First-principles data

When Si3C in P3m1 is calculated with SevenNet-0 (machine-learned potential) (remark: doubtful: it relaxed to a cell whose proportions differ from the given one's by over 8%), the volume is 14 Å³ per atom.

We ran DFT-r2SCAN on potassium hexafluorobismuthate(V) (KBiF₆) in P4₂/mcm (at 4 GPa) and found that its theoretical smallest direct gap is 3.668 eV.

We ran DFT-PBE on TlBiS$_2$ in #166 (+1.5% biaxial strain in the (0001) plane) (remark: without LO-TO splitting) and found that its top optical phonon is 226 cm⁻¹.

When CsCl-type TlBr in Pm-3m is calculated with DFT-PBEsol, the shear modulus (Hill average) is 11.18 GPa, the Young's modulus (Hill average) is 29.53 GPa, the elastic constant C11 is 43.89 GPa, the elastic constant C12 is 19.28 GPa and the elastic constant C44 is 10.48 GPa. Experimentally, it has a shear modulus of 8.8 GPa, a Young's modulus of 23 GPa, a C11 of 37.6 GPa (cubic, single crystal, 298 K), a C12 of 14.58 GPa (cubic, single crystal, 298 K) and a C44 of 7.56 GPa (cubic, single crystal, 293 K).

We ran HSE06@PBE on NaBiZr$_2$O$_6$ in #146 (+2% biaxial strain in the (10-10) plane, other dimensions held) and found that its theoretical band gap is 4.8 eV.

When NbWMo$_2$Ge$_8$ in #47 (-1% uniaxial strain along [100]) is calculated with DFT-PBEsol, the density of states within about 0.4 eV of the Fermi level is 0.291 states/eV per atom, the energy relative to the unstrained cell is 1.099 meV/atom and the uniaxial stress, positive in tension is -2.230 GPa.

When an atomically thin sheet of CoC$_2$N$_2$S$_2$ (+6% uniaxial strain in its plane, at right angles to a shortest lattice vector) is calculated with DFT-PBE, the transverse strain in the plane is -1.139 %.

We ran DFT (LDA) on Cs$_2$Nb$_2$I$_3$Br$_3$ in #38 (-1% biaxial strain in the (001) plane) and found that its volume is 32 Å³ per atom.

When ScInGa$_2$S$_6$ in #164 is calculated with SevenNet-l3i5 (machine-learned potential), the energy of formation is -0.8 eV per atom.

We ran PET-MAD-S 1.6 (machine-learned potential) on HfMoN2 in P-6m2 and found that its lowest optical phonon at the zone centre (negative if imaginary) is 131.6 cm⁻¹.

When B2 ScPt in #221 is calculated with DFT-r2SCAN, the volume is 18 Å³ per atom. In experiments on it, the volume is 17.45 Å³/atom (diffraction).

When Co$_3$Au$_3$Sn$_2$ in #166 is calculated with PET-OMat-S (machine-learned potential) (remark: doubtful: it relaxed to a cell whose proportions differ from the given one's by over 8%), the volume is 18 Å³ per atom.